Calculated properties

r2SCAN+rVV10 gives Cs2MoO2S2 (#15) a total magnetic moment per atom of 0.00 μ_B/atom.

As measured, CuInSe2 (I-42d) has a formation enthalpy of -200 kJ/mol. r2SCAN predicts that CuInSe2 (Pna21) has a heat of formation of -0.55 eV per atom.

HSE06 gives cadmium selenate (#63) a theoretical smallest direct gap of 4.24 eV.

r2SCAN predicts that calcium rhodium fluoride (CaRhF7) (#74) has a heat of formation of -2.42 eV per atom.

In experiments on Cu2GeS3 (Cc), the band gap is 1.59 eV (exciton photoluminescence) and the density is 4.36 g/cm³. HSEsol gives monoclinic copper germanium sulphide a theoretical smallest direct gap of 1.39 eV, a mass density of 4.56 g/cm^3 and an energy above the convex hull of competing phases of -28 meV/atom.

HSE06 gives actinium rhodium oxide (AcRhO3) (#62) a theoretical band gap of 1.91 eV.

In experiments on Ag2BaSnSe4 (I222), the volume is 27.81 Å³/atom (298 K, diffraction). r2SCAN gives silver barium tin selenide (Ag2BaSnSe4) (#23) a mean atomic volume of 28.6 Å^3/atom.

r2SCAN+U predicts that CdNi2F9 (P3) has a mean atomic volume of 12.1 Å^3/atom.

r2SCAN+rVV10 predicts that HfNF (R-3m) has a theoretical band gap of 2.83 eV.

r2SCAN predicts that SrGeN2 (C2/c) has a mean atomic volume of 16.4 Å^3/atom.

r2SCAN gives potassium lanthanum hafnium sulfide (KLaHf2S6) (#12) a mass density of 4.02 g/cm^3, an energy above the convex hull of competing phases of 20 meV/atom and an energy of cohesion of 5.47 eV per atom.

r2SCAN predicts that C40 tantalum digermanide has a shear modulus G of 116.5 GPa and a Young's modulus of elasticity of 282 GPa.

r2SCAN predicts that RbLa(CO3)2 (#166) has a mass density of 3.51 g/cm^3 and an energy of cohesion of 5.96 eV per atom.

r2SCAN gives strontium uranium oxide (SrU2O6) (#151) a mean atomic volume of 13.5 Å^3/atom.

As measured, Li2MgGeO4 (Pmn21) has a band gap of 5.47 eV (orthorhombic Pmn2_1, powder, 300 K, diffuse reflectance spectroscopy). r2SCANh gives lithium magnesium germanate (#31) a theoretical band gap of 5.70 eV.

r2SCAN+rVV10 predicts that Cu3CrI4Br2 (#1) has a maximum local moment m_max of 3.06 μB, a saturation magnetic polarisation Js of 0.13 T and an energy of the lowest non-ferromagnetic order relative to the ferromagnetic state of 1 meV per magnetic atom.